- AlZr4N3 (P63/mmc), (10-12) surface: r²SCAN+rVV10 E_surf 2.25 J m-2
- ErNi₃Al₉ (R32): r2SCAN E_form -0.56 eV/atom
- LiBa₄CuO₄(CO₃)₂ (I-42m): HSE06 V/N 14.1 Å3/atom
- TlNi2S2 (I4/mmm): r2SCAN V/N 18.4 Å3/atom [expt.: volume 18.36 Å³/atom (diffraction)]
- Zr₃VFe₈ (R3m): r2SCAN bulk modulus K 140 GPa
- ordered ZnSe₀.₂S₀.₈ (I-4m2): r²SCAN+rVV10 bulk modulus K 78 GPa
- Bi₃InO₆ (R-3): evGW0 from r²SCAN evGW0 direct band gap 3.82 eV
- BiInS₃ (P2₁/m), (100)-oriented surface: r²SCAN+rVV10 ionization energy 6.27 eV
- CuTaO₃ (R-3c), (10-14)-oriented surface: r2SCAN E_surf 0.94 J m-2
- Ba₂TeBr₂ (P-3m1): r2SCAN bulk modulus K 28 GPa
- MgZnTe2 (P-4m2), Ag on Zn's site: the study of a defect (r²SCAN+rVV10, against HSE06's band edges) formation energy of the defect with the Fermi level at mid-gap, under growth conditions that favour it 0.10 eV
- Ti₂TaC₃ (Pnma): r2SCAN net magnetization 0.00 μB per atom
- HfCuSi₂ (P4/nmm): r2SCAN minimum directional plasma frequency 3.67 eV, maximum plasma frequency over all directions 4.78 eV, Drude plasma frequency for E ∥ a 4.78 eV, plasma frequency ω_p along b 4.78 eV, unscreened plasma frequency along c 3.67 eV, r.m.s. velocity on the Fermi surface 5.78 10⁵ m/s
- ThSc₂Fe₉ (R-3m): r2SCAN theoretical energy gap 0.00 eV
- moncheite (platinum ditelluride): vdW-DF3-opt2 theoretical energy gap 0.00 eV [expt.: PtTe2 (layered 1T, P-3m1): band gap 0.5 eV (monolayer, scanning tunneling spectroscopy)]
- ZnSnBi2 (I-42d), (100) surface: r²SCAN+rVV10 E_surf 0.61 J m-2
- rubidium metavanadate (RbVO₃) (Pbcm): r²SCAN+U E_form -2.43 eV/atom
- Bi₂CdTiO₆ (R3): r2SCAN E_form -1.89 eV/atom
- TaS₄ (P4/mcc): r2SCAN bulk modulus K 78 GPa
- double perovskite lanthanum magnesium titanate: r2SCAN V/N 12.2 Å3/atom [expt.: volume 12.10 Å³/atom (diffraction)]
- MgCoSi₂ (Cmcm), (010)-oriented surface: RPA, on RPBE's structures CO adsorption energy E_ads calculated within the random-phase approximation (RPA) -0.45 eV
- Be₃₅MoO₃₆ (P3m1): r²SCAN0 net magnetization 0.00 μB per atom
- Ti₃ReRh₂ (P4/mmm): r2SCAN V/N 14.9 Å3/atom
- Ag₁₆In₈B₈OS₃₁ (P1), (11-1)-oriented surface: r2SCAN E_surf 0.35 J m-2
- AgTa₃O₈ (P2₁/c): r2SCAN V/N 12.5 Å3/atom
- Ca3InV4(PO4)8 (Cm): r²SCAN+U V/N 11.8 Å3/atom
- Sc₂ZnN (P6₃/mmc), (20-21)-oriented surface: r2SCAN E_surf 1.20 J m-2
- Ho₃Au₃Sb₄ (I-43d): r2SCAN density 10.90 g cm⁻³, energy above the convex hull of competing phases -43 meV per atom
- ZnAl₃₅As₃₆ (P-3m1), no spin: r2SCAN V/N 18.1 Å3/atom
- wurtzite-derived Zn₃WN₄: HSEsol E_form -0.36 eV/atom
- Mn₇ZnN₂ (P4/mmm), (100)-oriented surface: r²SCAN+rVV10 E_surf 1.65 J m-2
- NaMnGe2O6 (C2/c), (22-1) surface: r²SCAN+U E_surf 1.01 J m-2